Calculated properties

cubic BaF2 (Fm-3m) by vdW-DF-cx => ΔEf -3.98 eV atom⁻¹ [lab value: formation enthalpy -286.9 kcal/mol (single crystal, 298 K)]
α-NaFeO2-type KBiSe₂ by DFT (PBE) => ΔEf -0.80 eV atom⁻¹
Heusler Rh₂MnGe by B3LYP => ΔEf -0.67 eV atom⁻¹
BiSeI (bismuth selenoiodide) (Pnma, orthorhombic) by HSE06, corrected for spin-orbit coupling (remark: it relaxed far from the starting structure) => ΔEf -0.36 eV atom⁻¹ [lab value: formation enthalpy -102.4 kJ/mol (powder, 298 K, EMF with an ionic-liquid electrolyte)]
alpha-cesium chloride (Pm-3m, cubic) by SCAN => ΔEf -2.27 eV atom⁻¹ [lab value: formation enthalpy -106.3 kcal/mol, or -2.305 eV/atom (CsCl type, 298 K)]
GaF₃ (gallium fluoride) (R-3c, rhombohedral), on the r2SCAN structure by RPA => ΔEf -2.81 eV atom⁻¹ [lab value: formation enthalpy -1174.9 kJ/mol (298 K)]
Rb₂In₂(Te₄O₁₀)(TeO₃)₂ (P-1, triclinic) by PBE0 => ΔEf -1.26 eV atom⁻¹
tetragonal iron telluride by HSE06+D3 (remark: D3 may have made this false) => ΔEf -0.36 eV atom⁻¹
chalcopyrite ZnSnP2 (I-42d) by HSEsol => ΔEf -0.25 eV atom⁻¹ [lab value: formation enthalpy -86.6 kJ/mol]
eitelite Na₂Mg(CO₃)₂ by r2SCAN meta-GGA => ΔEf -2.04 eV atom⁻¹
beta-NaFeO2-type lithium thioindate by optB88-vdW => ΔEf -1.03 eV atom⁻¹
C14 TaMn₂ by BLYP => ΔEf -0.19 eV atom⁻¹ [lab value: formation enthalpy -43 kJ/mol (give or take 0.026, by direct synthesis calorimetry)]
BaV₂O₆·H₂O (P2₁2₁2₁, orthorhombic) by LAK => ΔEf -2.45 eV atom⁻¹
Zn2MoO4(SeO3) (P21) by HSE06 hybrid DFT => ΔEf -1.51 eV atom⁻¹
langbeinite-type thallium cadmium sulfate by r²SCAN0 => ΔEf -1.53 eV atom⁻¹
zircon-type scandium phosphate by RPBE => ΔEf -2.68 eV atom⁻¹
B20 PtAl (P213) by MACE-MPA-0 (a learned potential that was trained on PBE), at its own relaxed structure and not DFT's => ΔEf -1.06 eV atom⁻¹ [lab value: formation enthalpy -47.95 kcal/mol (298 K)]
Cd4As2I3 (Pa-3) by SCAN => ΔEf -0.42 eV atom⁻¹
monoclinic Sr₂CaWO₆ by r2SCAN meta-GGA => ΔEf -3.05 eV atom⁻¹
Sr₃Cu₂Sc₂O₅S₂ (I4/mmm, tetragonal) by DFT (PBE) => ΔEf -2.40 eV atom⁻¹
Cd2Re2O7 (Fd-3m) by vdW-DF-cx => ΔEf -1.42 eV atom⁻¹
orthorhombic iridium monosilicide by r²SCAN0 => ΔEf -0.95 eV atom⁻¹ [lab value: formation enthalpy -134 kJ/mol, or -0.694 eV/atom (298 K)]
CsCl-type HfRh by r2SCAN meta-GGA => ΔEf -0.89 eV atom⁻¹ [lab value: formation enthalpy -191.6 kJ/mol, or -0.9929 eV/atom (experimental value quoted from Topor and Kleppa)]
YGa₂ (P6/mmm, hexagonal), on the r2SCAN structure by RPA => ΔEf -0.74 eV atom⁻¹ [lab value: formation enthalpy -204 kJ/mol (give or take 0.024, by direct synthesis calorimetry)]
γ'-molybdenum monocarbide (P6₃/mmc, hexagonal) by vdW-DF2 => ΔEf 0.22 eV atom⁻¹ [lab value: MoC (phase not stated): formation enthalpy -8.368 kJ/mol (298 K)]
NaIn(TeO₃)₂ (Pbca, orthorhombic) by HSE06, corrected for spin-orbit coupling => ΔEf -1.30 eV atom⁻¹
NaBO₂ (sodium metaborate) (R-3c, rhombohedral) by vdW-DF-cx => ΔEf -2.32 eV atom⁻¹ [lab value: formation enthalpy -977 kJ/mol (298 K)]
Th₇Rh₃ (P6₃mc, hexagonal) by HSE06+D3 => ΔEf -0.67 eV atom⁻¹ [lab value: formation enthalpy -757.3 kJ/mol (hexagonal, 298 K)]
full-Heusler Co₂VGa by vdW-DF-cx => ΔEf -0.32 eV atom⁻¹ [lab value: formation enthalpy -113.6 kJ/mol (powder, 298 K, high-temperature direct synthesis calorimetry)]
A15 Ti₃Ir by LAK => ΔEf -0.62 eV atom⁻¹
ordered In₀.₅Al₀.₅P (I-42d, tetragonal) by AM05 => ΔEf -0.38 eV atom⁻¹
corundum-type Mg₄Nb₂O₉ by r²SCAN0 => ΔEf -3.04 eV atom⁻¹ [lab value: formation enthalpy -4424 kJ/mol (powder, DSC heat of reaction of MgO with Nb2O5)]